Computed values

formula; space group; system; theory; remark; highest Γ-point phonon frequency [1/cm]; lab value
KSr2AsI2; #187; with the lattice vectors of RbSr2AsI2; DFT-PBEsol; without LO-TO splitting; 172; -
IrPtSi2; #31; -; PET-OMAD-S (machine-learned potential); without LO-TO splitting; 439; -
ordered Sn0.25Si0.25Ge0.5O2; #10; -; DFT-PBE; without LO-TO splitting; 814; -
trigonal Te; P3121; at 3 GPa; vdW-DF-C09; without LO-TO splitting; 124; Te (P3221) at ambient pressure: highest zone-centre phonon 141 cm⁻¹ (Raman at room temperature)
TiSiO4; P2; -; rigid-ion Morse (force field); without LO-TO splitting; 1028; -
Si5C3; P-43m; -; DFT-PBE; without LO-TO splitting; 661; -
ordered Ga0.25Al0.75N; #6; (010)-plane biaxial strain: -1%; DFT-r2SCAN; without LO-TO splitting; 760; -
Mg4TlSb; #166; -; PET-OMAD-S (machine-learned potential); without LO-TO splitting; 240; -
Ga5AlP4As2; #8; -; MACE-MPA-0 (machine-learned potential); without LO-TO splitting; 408; -
AgBiPCl; -; 2D slab, in-plane ε_xx = ε_yy = +1%; DFT-PBEsol; without LO-TO splitting; 265; -
Cd3Hg3S5Se; P3m1; -; Stillinger-Weber (force field); without LO-TO splitting; 374; -
GaAl5N6; #146; -; SevenNet-l3i5 (machine-learned potential); without LO-TO splitting; 716; -